{"compound": "Si2CGe", "space_group": "Cm", "system": "+2.4% biaxial strain in the (010) plane", "method": "GFN1-xTB (tight binding)", "near-Fermi-level density of states (DOS, window half-width ≈ 0.4 eV) [states/eV per atom]": 0.204}
{"compound": "rhombohedral ordered Sn0.25Si0.25Ge0.5", "space_group": "R3m, #160", "method": "PBE", "near-Fermi-level density of states (DOS, window half-width ≈ 0.2 eV) [states/eV per atom]": 0.054}
{"compound": "orthorhombic platinum nickel silicide PtNiSi2", "space_group": "Pmc2_1, #26", "system": "ε_[010] = +2.4%, uniaxial", "method": "vdW-DF-cx", "near-Fermi-level density of states (DOS, window half-width ≈ 0.2 eV) [states/eV per atom]": 0.284}
{"compound": "Cu2CdZnO4", "space_group": "P4/mmm", "method": "SevenNet-l3i5 (machine-learned potential)", "elastic constant C44 [GPa]": 57.68, "ν_VRH": 0.364, "longitudinal acoustic velocity (polycrystalline average) [km/s]": 5.613, "polycrystalline shear wave velocity [km/s]": 2.595, "Debye temperature from elastic constants [K]": 393.5}
{"compound": "cubic potassium platinum bromide K2PtBr6", "space_group": "Fm-3m, #225", "system": "external pressure of 2 GPa", "method": "PBE", "remark": "doubtful", "harmonic mean of the directional hole effective masses [m_e]": 0.974}
{"compound": "trigonal LiCrPBr", "space_group": "P3m1, #156", "method": "rSCAN", "largest on-site spin moment [μ_B]": 2.995}
{"compound": "trigonal Sc2Ge2O5", "space_group": "P-3m1, #164", "method": "rVV10", "remark": "without LO-TO splitting", "highest-frequency Γ mode without LO–TO splitting [cm^-1]": 517}
{"compound": "orthorhombic Mn-Fe-Co-Ni compound MnFeCo2Ni4", "space_group": "Pmm2, #25", "system": "ε_[100] = -2%, uniaxial", "method": "MACE-MPA-0 (machine-learned potential)", "V/N [Å3/atom]": 11.3}
{"compound": "graphite (C)", "space_group": "P6_3/mmc, #194", "system": "strained +1.12% in shear between [1-100] and [11-20]", "method": "GFN1-xTB (tight binding)", "remark": "without LO-TO splitting", "highest-frequency Γ mode without LO–TO splitting [cm^-1]": 1509, "observed": "unstrained C (P63/mmc): highest zone-centre phonon = 1338 cm⁻¹ (polycrystal, UV Raman)"}
{"compound": "orthorhombic titanium tantalum niobium oxide TiTa2NbO8", "space_group": "Imm2, #44", "method": "PBEsol", "net magnetic moment μ [μB/atom]": 0.06}
{"compound": "FePtNi2", "space_group": "C2/m", "method": "MACE-MPA-0 (machine-learned potential)", "V/N [Å3/atom]": 12.6}
{"compound": "tetragonal titanium vanadium oxide TiVO4", "space_group": "I-4m2, #119", "system": "external pressure of 8 GPa", "method": "MACE-MPA-0 (machine-learned potential)", "V/N [Å3/atom]": 11.1}
{"compound": "trigonal ordered W0.5Mo0.5N", "space_group": "P3m1, #156", "method": "PET-OMat-S (machine-learned potential)", "ΔHf [eV atom⁻¹]": -0.22}
{"compound": "SiO2", "space_group": "P6222", "system": "+3% biaxial strain in the (10-10) plane", "method": "non-SCC DFTB (tight binding)", "energy relative to the unstrained structure [meV atom⁻¹]": 15.63, "avg. in-plane stress (+ = tension) [GPa]": 6.392}
{"compound": "rhombohedral scandium gallium oxide ScGaO3", "space_group": "R32, #155", "method": "SevenNet-l3i5 (machine-learned potential)", "elastic constant C44 [GPa]": 66.62, "ν_VRH": 0.319, "longitudinal acoustic velocity (polycrystalline average) [km/s]": 7.566, "polycrystalline shear wave velocity [km/s]": 3.898, "Debye temperature from elastic constants [K]": 584.0}
{"compound": "LaBi2O4Cl", "space_group": "P4/mmm", "system": "+2.25% shear strain between [110] and [001]", "method": "PBEsol", "harmonic mean of the directional hole effective masses [m_e]": 0.996, "energy relative to the unstrained structure [meV atom⁻¹]": 0.310, "shear stress component [GPa]": 0.285}